crystal; symmetry; system; theory; remark; result; measured
orthorhombic Al3As2Sb; Pmn21; -; HSE06; doubtful: it includes the strain energy of another functional's geometry; energy of formation -0.49 eV/atom; -
MoCu2; R-3m; -; BEEF-vdW; -; energy of formation 0.27 eV/atom; -
trigonal RbRhS2; P-3m1; -; LDA; doubtful: it includes the strain energy of another functional's geometry; energy of formation -0.89 eV/atom; -
ZrAu; P4/nmm; -; MS-B86bl; -; energy of formation -0.64 eV/atom; -
MgHgTe2; Pmn21; -; BLYP; doubtful: the gap is so narrow that the bands may be inverted; mean electron mass 0.05 m_e; -
rhombohedral sodium gallate; R3m; -; HSE06+BSE; -; refractive index at 589 nm with excitons 1.963; -
tetragonal TlInSeBr6; I-4; -; PET-MAD-S 1.6 (machine-learned potential); -; energy of formation -0.64 eV/atom; -
tetragonal MgNiO2; I41/amd; under biaxial strain of +2% in the (001) plane; HSE06; not the ground state; lowest optical phonon at the zone centre (negative if imaginary) 193.7 cm⁻¹; -
BaSrNi2O6; Fm-3m; -; LAK; -; calculated band gap 0.00 eV; -
trigonal TlIrTe2; P-3m1; at the lattice parameters of KIrTe2; SG4; without LO-TO splitting; top optical phonon 178 cm-1; -
rhombohedral ZnPSe3; R-3; -; vdW-DF2; -; hole mass (harmonic mean over directions) 0.803 m_e; -
orthorhombic TiV3Rh2Pt2; Fmmm; -; MACE-MPA-0 (machine-learned potential); -; "shear modulus (Hill average) 93.58 GPa; Young's modulus (Hill average) 244.5 GPa; highest zone-centre vibration of the computed cell 244.5 cm⁻¹; energy of mixing from V2RhPt and Ti2RhPt in the P4/mmm structure 12.82 meV/atom; Poisson's ratio (Hill average) 0.306; longitudinal speed of sound in a polycrystal 5.388 km/s"; -
monoclinic barium carbide; C2/m; -; DD-r2SCANH; -; calculated smallest direct gap 4.755 eV; -
monoclinic NbMoNi4Si6; Pm; -; HSE06; -; volume 13.7 Å³/atom; -
Cu2InBTe4; I-4; -; GW (G0W0 from r2SCAN); -; calculated band gap 1.44 eV; -
cubic TaRuCu4; F-43m; -; MACE-MPA-0 (machine-learned potential); -; "shear modulus (Hill average) 78.36 GPa; Young's modulus (Hill average) 208.4 GPa; elastic constant C11 326.1 GPa; elastic constant C12 143.5 GPa; elastic constant C44 70.74 GPa; Poisson's ratio (Hill average) 0.330"; -
HfPtO4; I41md; -; PBEsol; -; "hole mass (harmonic mean over directions) 1.540 m_e; shear modulus (Hill average) 80.37 GPa; Young's modulus (Hill average) 216.4 GPa; elastic constant C11 450.4 GPa; elastic constant C12 24.53 GPa"; -
orthorhombic KNbSe3; Amm2; -; LDA; -; volume 25.4 Å³/atom; -
orthorhombic Ga5PAs2Sb2; Imm2; at the lattice parameters of In5PAs2Sb2; r2SCAN; -; lowest optical phonon at the zone centre (negative if imaginary) 56.72 cm⁻¹; -
Mg3Cd2ZnS6; P-4m2; -; PET-OMat-S (machine-learned potential); -; "elastic constant C44 28.22 GPa; Poisson's ratio (Hill average) 0.339; longitudinal speed of sound in a polycrystal 5.048 km/s; transverse speed of sound in a polycrystal 2.494 km/s; elastic Debye temperature 290.7 K"; -
KNa4Br5; R-3m; on the lattice of KNa4Cl5; HSE06; -; "mean distance to the nearest neighbour 2.873 Å; mean distance from the Br site to its 6 nearest neighbours 2.898 Å"; -
tetragonal Mn2Au3Cu; P4/mmm; -; BEEF-vdW; -; "density of states within about 0.4 eV of the Fermi level 0.508 states/eV per atom; largest spin moment on one atom 3.984 μB"; -
stannite Cu2HgSiTe4; -; [100] axis strained uniaxially by -0.8%; evGW0@r2SCAN; -; calculated band gap 0.50 eV; -
orthorhombic ScTiB4; Immm; -; PBEsol; -; bulk modulus 230 GPa; -
rhombohedral Mg3Hg2SSe4; R3m; -; r2SCAN+SOC; -; energy of formation -1.01 eV/atom; -
TaW2N3; P31m; -; PET-OMAD-S (machine-learned potential); without LO-TO splitting; top optical phonon 726 cm-1; -
rhombohedral Ga5Al2SbAs6; R3m; -; TM; doubtful: it includes the strain energy of another functional's geometry; energy of formation -0.28 eV/atom; -
LaIrC2; Cmcm; -; optB88-vdW; doubtful: it includes the strain energy of another functional's geometry; energy of formation -0.35 eV/atom; -
rhombohedral GST124; R3m; under biaxial strain of -2% in the (0001) plane; r2SCAN+rVV10; without LO-TO splitting; top optical phonon 195 cm-1; GeSb2Te4 (alloy, R-3m): highest zone-centre phonon = 172.5 cm⁻¹ (film, Raman scattering at 633 nm)
tetragonal Mg4La; I4/m; -; MS1; -; density of states within about 0.2 eV of the Fermi level 0.447 states/eV per atom; -
rhombohedral Mg3ZnSTe3; R3m; -; AM05; -; "mean electronic relative permittivity 5.904; long-wavelength refractive index (mean over directions) 2.430; birefringence (extraordinary less ordinary index) -0.039"; -
trigonal BaZn2P2; P-3m1; -; HSE06@PBE; -; calculated band gap 1.21 eV; -